DFT results

Compound & Space group & System & Functional & Result & measured \\
\hline
CuCrHfSe$_{4}$ & Imma & - & r2SCAN & theoretical least direct gap 0.26 eV & - \\
Li$_{3}$CrH$_{2}$O$_{2}$ & Cmmm & - & PBE0 & theoretical band gap 5.01 eV & - \\
GdFe4Ga2Al6 & Immm & - & r2SCAN & largest atomic moment 7.19 μB; magnetisation 0.01 T; size of the spin polarisation at Fermi level 36 %; lead of parallel spins over the best other order -25 meV per magnetic atom & - \\
Cr$_{2}$Ta$_{4}$O$_{13}$ & C2/m & - & r2SCAN+U & volume 13.0 Å³ per atom & - \\
La$_{2}$Co$_{2}$GeSi & P4mm & - & r2SCAN & net moment 0.00 μB per atom & - \\
Na$_{4}$LiFeF$_{8}$ & Cmmm & - & r2SCAN+U & volume 13.4 Å³ per atom & - \\
Ni$_{2}$VO$_{4}$F & I4$_{1}$/amd & bands: r2scan & constrained RPA (on r2SCAN's bands without spin) & repulsion U in the frontier d bands by constrained RPA 3.3 eV; Hund's coupling J in the frontier d bands by constrained RPA 0.50 eV; ratio U/W of the frontier d bands by constrained RPA 2.07; ratio of the cost of moving an electron between two ions to its orbitals' spread by hopping 2.79 & - \\
KRh(CN)$_{2}$ & Amm2 & - & PBEsol & volume 16.6 Å³ per atom & - \\
Zn$_{2}$Si$_{2}$BN$_{5}$ & P2$_{1}$ & - & the RPA on formation and cohesion (on PBEsol's orbitals) & formation energy by the RPA -0.82 eV per atom; cohesive energy by the RPA 4.87 eV per atom & - \\
SrRh$_{4}$P$_{12}$ & Im-3 & - & PBE & energy of formation -0.65 eV per atom & - \\
CaVF$_{5}$ & C2/c & - & r2SCAN+U & energy of formation -3.65 eV per atom & - \\
Cs$_{2}$CdCl$_{4}$ (caesium tetrachlorocadmate) & Cmcm & - & PBE & volume 43.7 Å³ per atom & Cs2CdCl4 (I4/mmm): volume 33.36 Å³/atom (diffraction) \\
CuWO$_{4}$ (cupric tungstate) & P2$_{1}$ & - & a test of r2SCAN's magnetic order (no splitting calculated) & mean altermagnetic splitting in HSE06 0.000 eV & - \\
CuMn$_{3}$Se$_{4}$ & R3m & - & r2SCAN & net moment 0.50 μB per atom & - \\
SrNi$_{3}$Ge$_{2}$ & P6$_{3}$/mmc & - & r2SCAN & density 6.80 g/cm³; energy above competing phases 82 meV/atom; cohesive energy 4.29 eV/atom; states at Fermi level 0.48 per eV per atom & - \\
Rb2BeTiO4 & C2221 & - & r2SCAN & energy of formation -2.67 eV per atom & - \\